Calculated properties

We ran TASK on the neutral As_P defect (site 2 of 2) in monoclinic ordered InP0.5As0.5 (Cc) (32 atoms per supercell) and found that its theoretical widest band gap in the vicinity of the Fermi level is 1.076 eV and its theoretical E_LUMO − E_HOMO is 1.076 eV.

When the Fe_Se defect (site 2 of 2) in triclinic BaSc2Se4O12 (P-1) (1 of 8 replaced) is calculated with PBEsol, the theoretical widest band gap in the vicinity of the Fermi level is 0.927 eV and the theoretical E_LUMO − E_HOMO is 0.927 eV.

When a neutral Ge vacancy in SnSi3C2Ge2 (C2) (32-atom cell) is calculated with HSE06, the theoretical widest band gap in the vicinity of the Fermi level is 0.232 eV and the theoretical E_LUMO − E_HOMO is 0.232 eV.

We ran DD-r2SCANH on the neutral Cl_i defect in cubic Cs2RbAlCl6 (Fm-3m) (30 atoms per supercell) (remark: doubtful) and found that its theoretical widest band gap in the vicinity of the Fermi level is 4.364 eV.

We ran HSE06 on a sheet of Mo2S2SeTe and found that its theoretical widest band gap in the vicinity of the Fermi level is 1.870 eV and its theoretical E_LUMO − E_HOMO is 1.870 eV.

We ran HSEsol on monoclinic ordered GaAs0.25Sb0.75 (Cm) and found that its theoretical widest band gap in the vicinity of the Fermi level is 0.776 eV and its theoretical E_LUMO − E_HOMO is 0.776 eV. When GaAs0.25Sb0.75 (alloy, F-43m) is measured, the band gap is 0.68 eV (polycrystal, 300 K, optical).

When PbCd3Se2Te2 (Pm) is calculated with HSE06, the theoretical widest band gap in the vicinity of the Fermi level is 1.655 eV and the theoretical E_LUMO − E_HOMO is 1.655 eV.

We ran B1WC on the Cl_O defect (site 3 of 3) in monoclinic Y2ZrO5 (C2/c) (1 of 20 replaced) and found that its theoretical widest band gap in the vicinity of the Fermi level is 3.877 eV, its theoretical E_LUMO − E_HOMO is 1.507 eV, its total spin moment per cell is 1 μB and its maximum local spin moment is 0.288 μB.

We ran DD-r2SCANH+SOC on the neutral v_S defect (site 1 of 3) in rhombohedral ordered ZnS0.375Se0.625 (R3m) (48 atoms per supercell) and found that its theoretical widest band gap in the vicinity of the Fermi level is 2.356 eV and its theoretical E_LUMO − E_HOMO is 2.356 eV.

When Tl2SnF2Cl4 (C2/m) is calculated with r2SCAN, the theoretical widest band gap in the vicinity of the Fermi level is 3.346 eV and the theoretical E_LUMO − E_HOMO is 3.346 eV.

We ran HSE06 on the As_Cu defect in tetragonal CuBS2 (I-42d) (6.25% As doping) and found that its theoretical widest band gap in the vicinity of the Fermi level is 1.762 eV and its theoretical E_LUMO − E_HOMO is 1.762 eV. In experiments on CuBS2 (I-42d), the optical gap is 3.61 eV (at an unstated temperature, by diffuse reflectance, on a powder).

When the neutral v_S defect (site 1 of 3) in hexagonal InGaS3 (P61) (30 atoms per supercell) is calculated with RS-DDH, the theoretical widest band gap in the vicinity of the Fermi level is 2.932 eV and the theoretical E_LUMO − E_HOMO is 2.932 eV. In experiments on undoped InGaS3 (P61), the band gap is 2.73 eV (imaging spectroscopic ellipsometry).